Crystal  Space group  Case  Functional  Remark  VBM depth below vacuum [eV]  measured
SnSiO4  -  (010) film, about 9 Å thick ({100} on the underlying tetragonal axes)  hybrid DFT (HSE06)  -  9.08  -
InBr (indium(I) bromide)  Cmcm, No. 63  (010)-oriented surface, 12.1 Å thick film  DFT-PBEsol  -  4.28  -
ordered In₀.₅Al₀.₅Sb  P3m1, No. 156  (112̄0)-oriented surface, 8.9 Å thick film  WC  -  4.94  -
Ga3PAsSb  P3m1  (11-20) surface, 4.1 Å film  PBE+D3(BJ)  -  5.04  -
B3NP2  Imm2  (100) surface, 6.0 Å film  DFT-PBEsol  -  5.58  -
PbSe  -  (110) film, about 13 Å thick, with Ge for the outermost Pb  DFT (LDA)  -  5.46  -
ordered In₀.₅Al₀.₅N  Pmc2₁, No. 26  (010)-oriented surface, 11.5 Å thick film  DFT-PBEsol  -  5.25  -
BiSb₃Se₄Te₂  -  2D sheet  DFT-PBE  -  5.63  -
Ga₂AlPAs₂  Imm2, No. 44  (010)-oriented surface, 8.0 Å thick film  DFT-PBEsol  -  5.20  -
delafossite copper indium oxide  R3̄m, No. 166  (112̄0)-oriented surface, 5.0 Å thick film  DFT-PBE  -  4.69  -
InS (indium monosulfide)  P6̄m2, No. 187  2D sheet, 4-layer slab  DFT (LDA)  -  6.06  -
AgRhO₂  P6₃/mmc, No. 194  (101̄0)-oriented surface, 10.6 Å thick film  DFT-PBEsol  -  4.74  -
rutile germanium dioxide  -  (100)-oriented surface, 11.1 Å thick film  DFT-PBE  -  8.22  -
thorite (thorium silicate)  -  (110)-oriented surface, 12.6 Å thick film  r2SCAN+SOC  -  7.26  -
CaC2-type barium peroxide  -  (110)-oriented surface, 13.3 Å thick film  DFT (r2SCAN)  -  3.36  -
wurtzite aluminum nitride  -  (101̄0)-oriented surface, 8.1 Å thick film  PBE+D3  -  5.63  AlN (P63mc): ionisation energy = 9.5 eV (air-exposed epitaxial film, unchanged after sputter and anneal, synchrotron ARUPS)
PbCdTe2  R-3m  (11-20) surface, 9.0 Å film  DFT-PBE  -  4.80  -
zinc-blende indium phosphide  F4̄3m, No. 216  (110)-oriented surface, 8.3 Å thick film  HSE06@PBE  -  5.62  ionisation energy = 5.68 eV (single crystal, (110) face, photoelectric threshold)
α-quartz silica  P3₂21, No. 154  (0001)-oriented surface, 10.9 Å thick film  HSE06@PBE  -  9.73  SiO2 (amorphous): ionisation energy = 9.4 eV
PNbS₄  I4̄, No. 82  (100)-oriented surface, 11.3 Å thick film  revPBE  doubtful: the cells may differ in a second way, such as a distortion that only some of them made, so their differences needn't come from the stated change  6.25  -
MgO (magnesium oxide)  -  film with its surfaces parallel to the (0001) planes, approx. thickness 11 Å, Zn instead of the outermost Mg  MS2  -  5.92  -
Pb₅SSe₂Te₂  R3m, No. 160  (010)-oriented surface, 8.8 Å thick film  HSE03  -  4.94  -
rhombohedral molybdenum disulfide  -  2D sheet, 2-layer slab  r2SCAN+rVV10  doubtful  5.62  MoS2 (2H monolayer, P63/mmc): ionisation energy = 6.02 eV (monolayer, UPS)
HfSSe  P2/m  sheet, 3 layers  optB88-vdW  -  6.09  -